First-principles data

Within DFT (PBEsol), karrooite (MgTi2O5) (Cmcm) (at 5 GPa) is found to have an average volume per atom of 11.0 Å³ per atom. In the lab, MgTi2O5 (Cmcm) at ambient pressure shows a volume of 11.37 Å³/atom (diffraction).

Within DFT (PBEsol), Sn2GeSeTe2 (P-3m1, No. 164) is found to have an average volume per atom of 27.6 Å³ per atom.

orthorhombic TiNiSi (Pnma) (+2% biaxial strain in the (001) plane) was studied in DFT (PBE), where its average volume per atom equals 13.6 Å³ per atom. In the lab, unstrained TiNiSi (Pnma) shows a volume of 13.19 Å³/atom (diffraction).

Within r2SCAN meta-GGA, Ti4Nb2C3N3 (Pm, No. 6) (-0.8% biaxial strain in the (001) plane) is found to have an average volume per atom of 10.2 Å³ per atom.

ilmenite-type ZnSnO3 (R-3) was studied in DFT-LDA, where its average volume per atom equals 11.2 Å³ per atom.

AuInSn (Amm2, No. 38) (+1% uniaxial strain along [001]) was studied in PET-OMAD-S (machine-learned potential), where its average volume per atom equals 24.0 Å³ per atom.

Within MACE-MPA-0 (machine-learned potential), GaSb (P4/mmm, No. 123) is found to have an average volume per atom of 24.1 Å³ per atom.

GdPtBi (P42/mmc) was studied in DFT (PBEsol), where its average volume per atom equals 25.8 Å³ per atom.